gallium dangling bond back-bonded to three nitrogen atoms near the interface of SiO2 on polar GaN faces, 0.7 Å into the GaN from interface 1, the Ga face, (0001), of GaN against SiO2, total charge 0, reaction: among the atoms of Ga• + HF, a step that breaks Ga-O, Ga-F, Ga-O and O-H and forms Ga-F and H-H / LC-ωPBE (remark: one path at one site in one model; a more direct path may be much lower; an end point may not be fully relaxed; may include a change elsewhere in the stack; more than one step, with one saddle converged; not checked against measurements) / reverse barrier: 0.89 eV
the gas-phase dissociative ionization e⁻ + c-C3H6 → C3H5 (SMILES [CH]1CC1) + H⁺ + 2 e⁻, parent molecule: cyclopropane / PBE0-D3(BJ)//ωB97X-D3(BJ) / thermodynamic threshold energy at 0 K: 18.08 eV
breaking of the Y-O bond by aqueous F⁻ in yttrium silicate modeled as the cluster Y(OH)2(H2O)-OSi(OH)3, 3 additional explicit waters, etchant concentration 1 mol/L, via initial coordination of the entering group to the metal / ωB97M-V/SMD//B3LYP-D4 (remark: this method missed its lab check; includes the metal's uptake of water; the metal may hold too few waters; forms with a further bridge, which can be much lower, were left out) / ΔG of the reactant complex vs. separated reactants (25 °C): -40.2 kJ mol⁻¹ / ΔG of TS1 for Y-F bond formation at 25 °C with respect to the separate reactants: -8.8 kJ mol⁻¹ / relative free energy ΔG of IM1 at 25 °C (bond still intact, new ligand other than water at the metal centre, separated reactants taken as zero): -53.4 kJ mol⁻¹ / Gibbs energy ΔG at 25 °C of transition state 2 (2 hydrogen transfers) referenced to infinitely separated reactants: -27.2 kJ mol⁻¹ / Gibbs free energy change at 25 °C from the separated reactants to the second intermediate, with the bond intact and a new non-water ligand on the metal center: -30.5 kJ mol⁻¹ / ΔG of the product complex vs. separated reactants (25 °C): -12.0 kJ mol⁻¹
Ga2O3 with an amorphous structure, O atom (neighbours Ga at 1.85 Å (which has 4 O), Ga at 1.89 Å (5 O), Ga at 1.91 Å (3 O); 3.06 Å from the defect) at an O vacancy (charge +1; the missing O was bonded to 3 Ga; nearest metals Ga at 1.8 Å, Ga at 2.1 Å, Ga at 3.0 Å, Ga at 3.2 Å and Ga at 3.3 Å) / r2SCAN (remark: not checked against measurements; a learned potential made the glass; this form is never the stable one in HSE06) / ¹⁷O isotropic hfcc: -65.4 MHz / smallest-magnitude ¹⁷O A-tensor principal component: -51.5 MHz / intermediate-magnitude principal component of the oxygen-17 hyperfine interaction: -51.7 MHz / largest-magnitude principal value of the ¹⁷O hyperfine tensor: -93.2 MHz
adsorbate-free Ir(111), N atom (bonded to N, and to Ir of the surface) of intact adsorbed N2O, coverage = 0.98/nm2 / PBEsol ΔSCF on r2SCAN+rVV10 geometries (remark: not checked against measurements; at best metastable, as a reacted form is lower) / ΔE_B(N 1s) vs. N bonded to N in N2O(g), Φ of the adsorbate-free surface added: -5.22 eV
quartz (O2Si) (No. 154), complex formed by C substituting for Si and Ge substituting for Si (C_{Si}–Ge_{Si}), charge +1, spin 1/2, about C1 symmetry, nucleus: Si with 4 O at 1.60 to 1.66 Å, 1.66 Å from the atom with the most spin / HSE06 (remark: the isotropic part lacks core polarization) / isotropic part of the ²⁹Si hyperfine tensor: 39.0 MHz / ²⁹Si dipolar hyperfine coupling T (A∥ = a_iso + 2T): -0.94 MHz
amorphous InGaO_x (In/Ga = 3/1), Ga atom (bonded to 5 O at 1.85 to 2.03 Å), pristine structure from quench run 4 / LAK on r2SCAN geometries (remark: such values missed their lab check; a learned potential made the glass; the sign means little, as η is near 1) / ⁷¹Ga quadrupolar coupling constant C_Q: -6.1 MHz
rutile-structured TiO2 with Ti-site Te substitution (1 in 16 f.u.), stress-free, space group Fmm2, the ideal rutile cell's axes a ≤ b / LDA (remark: the same calculation in r2SCAN+rVV10 missed its lab check; functionals disagree on how polar it is; undoped rutile TiO2 comes out much too soft) / soft TO mode frequency for E ∥ a: 45 1/cm / polar soft-mode frequency ω_SM along b: 45 1/cm / c-axis soft-mode frequency: 47 1/cm / relative contribution of the soft mode to the lattice dielectric constant along a: 0.17 / soft-mode fraction of the ionic dielectric constant along b: 0.17 / soft-mode share of the c-axis lattice permittivity: 0.65
GaP (No. 216), slip by 1/6[11-2] on (111), glide set, p = 10×10²⁰ cm⁻³ / r2SCAN / magnitude of the slip displacement vector: 2.226 Å
AuLi3 (No. 225) / r2SCAN (remark: the lattice has imaginary phonons at 295 K in one or more functionals) / lattice parameter a: 6.257 Å; vs observed: a = 6.302 Å (diffraction)
monoclinic Hf0.5Zr0.5O2, space group P21/c, doped with calcium (6.25% of cation sites) and containing 3.12% compensating oxygen vacancies, 0 GPa, Hf15Zr15Ca2O62 quasirandom supercell, single configuration / LDA (remark: not checked against measurements) / ΔE vs. Pca2_1: -29.4 meV per formula unit
InGaZnO4 (amorphous, quench rate = 3 K/ps), O atom (bonded to 1 In, 1 Ga and 2 Zn; 3.29 Å from the defect) at an O vacancy holding one H (charge -1; as H on metal; the missing O was bonded to 1 In, 1 Ga and 2 Zn; nearest metals Ga at 1.2 Å, Ga at 1.7 Å, Ga at 2.8 Å, Zn at 3.0 Å and In at 3.3 Å) / r2SCAN (remark: not checked against measurements; a learned potential made the glass; it may ionize in a larger cell; metals trap two of the electrons, and in HSE06 such forms are almost never as stable as charge +1; without the cell's charged background, about 0.2 eV higher per unit of positive charge; with the core hole its sign may differ) / initial-state O 1s core-level shift (CLS) from the mean O binding energy in the defect-free film: 0.10 eV / ΔE_B(O 1s, initial state) with respect to the same site in the defect-free cell: -0.21 eV